First-principles data

DFT-PBEsol run on Pt4NiAu (space group #123) finished: lowest zone-center optical phonon frequency (negative if imaginary) = 55.55 cm⁻¹
rev-vdW-DF2 run on Al4TeSeS2 (space group #8) finished: electron band mass = 0.43 m_0
hybrid DFT (HSE06) run on ZnMoO4 (space group #13), phosphorus dopant on a zinc site, 1 out of 4 finished: calculated largest energy gap near the Fermi level = 2.104 eV, calculated gap between the highest occupied and lowest unoccupied levels = 2.104 eV, total spin moment m_s of the cell = 3 μB, largest atomic spin magnetic moment = 1.135 μB [experimental value: undoped ZnMoO4 (P2/c): band gap = 3.17 eV (powder, diffuse reflectance)]
N12-SX run on Mg2Nb2O7(010) surface (space group #12), thickness t = 13.1 Å finished: ionization potential (IP) = 8.12 eV
DFT-PBEsol run on Nb4B7C (space group P-6m2) finished: density of electronic states g(E) within roughly 0.4 eV on either side of the Fermi level = 0.195 states/eV per atom, G_Hill = 207.6 GPa, VRH-averaged elastic modulus E = 502.3 GPa, frequency of the highest optical mode at Γ in the computed cell = 909.7 cm⁻¹, Poisson's ratio (Hill) = 0.210, longitudinal sound velocity v_l (polycrystalline) = 9.208 km s⁻¹
hybrid DFT (HSE06) run on Ag3TeSe2SF (space group #8) finished: formation enthalpy = -0.39 eV per atom
r2SCAN+SOC run on NbS (space group #164), bismuth dopant on a niobium site, 1 out of 18 finished: energy of substitution = 4.37 eV
DFT (r2SCAN) run on Hf3TaFe4 (space group #123), neutral hafnium vacancy defect (site 1 of 2), supercell of 32 atoms finished: density of electronic states g(E) within roughly 0.4 eV on either side of the Fermi level = 0.708 states/eV per atom, degree of spin polarisation around E_F = -0.38 %, total spin moment m_s of the cell = 14.54 μB, largest atomic spin magnetic moment = 2.024 μB
hybrid DFT (HSE06) run on WIrRh2 (space group Amm2) finished: density of electronic states g(E) within roughly 0.4 eV on either side of the Fermi level = 0.518 states/eV per atom
hybrid DFT (HSE06) run on ScZrZn2 (space group P4/mmm), (110) surface, 9.2 Å film finished: calculated bandgap = 0.00 eV
r2SCAN+SOC run on La4Pt3Zn (space group Pmm2), neutral Pt vacancy (site 1 of 3), 32-atom cell, from the pure elements (remark: doubtful: it includes the strain energy of another functional's geometry) finished: E_f = 2.35 eV
DFT (r2SCAN) run on FrPbCO3F(11-20) surface (space group #187), thickness t = 10.8 Å (remark: doubtful: the cells may differ in a second way, such as a distortion that only some of them made, so their differences needn't come from the stated change) finished: E_surf = 0.18 J/m2
DFT (r2SCAN) run on In4Ga3As6Sb (space group #8), tin dopant on an arsenic site (site 2 of 6), 1 out of 18 finished: cell parameter a = 7.351 Å, lattice parameter b = 4.240 Å, lattice parameter c = 24.59 Å, ⟨d_NN⟩ (dopant site, 4-fold coordination) = 2.743 Å, relative change in volume per atom = 1.083 %
PET-MAD-S 1.6+D3(BJ) (machine-learned potential) run on Hf2SnS3Se3 (space group #156), neutral sulfur vacancy defect (site 2 of 3), pure-element reservoirs, 63-atom supercell finished: E_f = 2.31 eV
r2SCAN+SOC run on BaAg2SnS2Se2(100) surface (space group #5), thickness t = 8.2 Å finished: ionization potential (IP) = 5.40 eV
DFT-PBEsol run on V2CoNi2Si4(100) surface (space group #107), thickness t = 7.5 Å finished: work function Φ = 4.47 eV